Calculated properties

Q: What does HSE06 give for H-type lanthanum pyrosilicate?
A: The calculated largest energy gap near the Fermi level is 6.773 eV and the calculated gap between the highest occupied and lowest unoccupied levels is 6.773 eV.

Q: What does HSE06 give for a neutral O vacancy (VO) in tetragonal SrTeO4 (strontium tellurate) (I4_1/a, No. 88) (calculated in a cell of 24 atoms)?
A: The calculated largest energy gap near the Fermi level is 3.769 eV and the calculated gap between the highest occupied and lowest unoccupied levels is 3.769 eV.

Task: estimate the DD-r2SCANH result for monoclinic KN2O2SF5 (P2_1/m, No. 11).
Answer: calculated largest energy gap near the Fermi level 8.477 eV and calculated gap between the highest occupied and lowest unoccupied levels 8.477 eV

Q: What does r2SCAN give for Bi replacing Si (BiSi) in chalcopyrite-type zinc silicon diphosphide (substitution level 1/8)?
A: The calculated largest energy gap near the Fermi level is 0.590 eV and the calculated gap between the highest occupied and lowest unoccupied levels is 0.000 eV.
When undoped ZnSiP2 (I-42d) is measured, the band gap is 2.07 eV (experimental pseudodirect gap quoted from Landolt-Börnstein).

Task: estimate the PBEsol+D3(BJ) result for monoclinic MgCd5S4Te2 (Cm, No. 8).
Answer: calculated largest energy gap near the Fermi level 0.845 eV and calculated gap between the highest occupied and lowest unoccupied levels 0.845 eV

Q: What does HSE06 give for monoclinic LiTl2SbCl6 (C2/m, No. 12)?
A: The calculated largest energy gap near the Fermi level is 3.795 eV and the calculated gap between the highest occupied and lowest unoccupied levels is 3.795 eV.

Task: estimate the DD-RSH-CAM result for Ba3MgTa2O9 (P-3m1).
Answer: calculated largest energy gap near the Fermi level 6.177 eV and calculated gap between the highest occupied and lowest unoccupied levels 6.177 eV

Q: What does RS-DDH give for orthorhombic Ag3PSe4 (Pmn2_1, No. 31)?
A: The calculated largest energy gap near the Fermi level is 1.287 eV and the calculated gap between the highest occupied and lowest unoccupied levels is 1.287 eV.

Task: estimate the PBE0 result for akimotoite (magnesium metasilicate) (R-3, No. 148).
Answer: calculated largest energy gap near the Fermi level 8.883 eV and calculated gap between the highest occupied and lowest unoccupied levels 8.883 eV
Experiment gives MgSiO3 (enstatite, Pbca) a band gap of 8.8 eV (300 K, normal-incidence specular reflectance).

Q: What does vdW-DF3-opt1 give for a neutral S vacancy (VS) (next to 4 Cd) in monoclinic MgCd4S2Se3 (Cm, No. 8) (calculated in a cell of 30 atoms)?
A: The calculated largest energy gap near the Fermi level is 1.098 eV and the calculated gap between the highest occupied and lowest unoccupied levels is 1.098 eV.

Task: estimate the HSE06 result for Y replacing Ba (YBa) (site 2 of 3) in hexagonal Ba4Ta2O9 (P6_3/m, No. 176) (substitution level 1/8).
Answer: calculated largest energy gap near the Fermi level 4.988 eV and calculated gap between the highest occupied and lowest unoccupied levels 0.000 eV

Task: estimate the r2SCAN result for a neutral Cd-on-Zn antisite (site 3 of 3) in Cd3Hg2Zn3S8 (P3m1) (48-atom cell).
Answer: calculated largest energy gap near the Fermi level 0.994 eV and calculated gap between the highest occupied and lowest unoccupied levels 0.994 eV